Benchmark for PrRh2Si2 (I4/mmm)

Lattice constant a: experiment: 4.079 Å (ThCr2Si2-type body-centred tetragonal, single crystal, powder x-ray diffraction) | calculated: DFT (PBEsol) 4.049 Å
Lattice constant c: experiment: 10.138 Å (ThCr2Si2-type body-centred tetragonal, single crystal, powder x-ray diffraction) | calculated: DFT (PBEsol) 10.02 Å
Resistivity at 300 K: experiment: 85 μΩ cm (ThCr2Si2-type body-centred tetragonal, single crystal, in the basal plane, 300 K, ac four-probe) | calculated: r2SCAN meta-GGA 24.1 μΩ cm